## Ti2HfVGe2 (P-4m2)
PET-MAD-S 1.6 (machine-learned potential) results
cell volume per atom: 17 A^3/atom

## LiTcCl6 (C2/m)
BEEF-vdW results
heat of formation: -1.0 eV atom⁻¹

## Cd7S2Se2Te3 (C2/m)
optB88-vdW results
mean density of states in a window of roughly ±0.4 eV centred on EF: 0.264 states/eV per atom

## SnGe6C (P3m1), +0.75% uniaxial strain along [0001]
PBEsol results
lowest q = 0 optical phonon frequency ν_opt (minus sign if imaginary): 40.37 cm^-1

## MgPb3SnS5 (R3m)
r2SCAN results
harmonic average of the effective mass of holes over crystal directions: 0.191 m₀

## Ta2C (R-3m)
PBEsol results
calculated electronic band gap: 0.0 eV
lab value: Ta2C (hexagonal): band gap 0 eV (metallic, no gap)

## NaVNiAs2 (I-4m2)
r2SCAN results
C33: 41.05 GPa
C44: 7.53 GPa
ν (Hill average): 0.351
longitudinal acoustic velocity (polycrystalline average): 3.465 km s⁻¹
polycrystalline transverse sound velocity: 1.658 km s⁻¹
θD from elastic constants: 209.7 K

## Sc2IrAg (P4/mmm)
MACE-MPA-0 (machine-learned potential) results
bulk elastic modulus: 107 GPa

## ordered Ge0.75Si0.25O2 (Pmmm)
PET-OMAD-S (machine-learned potential) results
remark: without LO-TO splitting
highest-frequency Γ mode without LO–TO splitting: 849 cm^-1

## Sr2HgF6 (Immm)
PBEsol results
cell volume per atom: 15 A^3/atom

## cubic KTO, +2.4% uniaxial strain along [001]
LDA results
direction-averaged optical dielectric constant: 5.544
zero-frequency electronic refractive index (directional average): 2.355
extraordinary minus ordinary refractive index: 0.021
lab value: unstrained KTaO3 (Pm-3m): electronic permittivity 4.592; unstrained KTaO3 (cubic perovskite, Pm-3m): refractive index 2.24 (at 633 nm, 298 K)

## Be2Cd2ZnHgS6 (Cm), +1.5% shear strain between [100] and [010]
PBEsol results
calculated electronic band gap: 1.3 eV

## α-cadmium sulphate
r2SCAN results
unit-cell edge length a: 6.595 Å
unit cell dimension b: 4.705 Å
c: 4.734 Å
D_calc: 4.714 g/cc
average nearest-neighbor distance ⟨dNN⟩: 1.604 Å
shortest S–X distance (X in the first shell): 1.469 Å
lab value: a = 6.558, b = 4.698, c = 4.719 Å (diffraction, on the paper's own axes), density 4.691 g/cm³ (293 K)

## SrBi2ZrO6 (R3)
SevenNet-0 (machine-learned potential) results
bulk elastic modulus: 67 GPa

## Ti3Pt4 (I4/mmm)
r2SCAN results
cell volume per atom: 16 A^3/atom

## KLi2VO4 (I-42m)
r2SCAN results
lowest q = 0 optical phonon frequency ν_opt (minus sign if imaginary): 158.4 cm^-1
direction-averaged optical dielectric constant: 3.043
zero-frequency electronic refractive index (directional average): 1.744
extraordinary minus ordinary refractive index: 0.038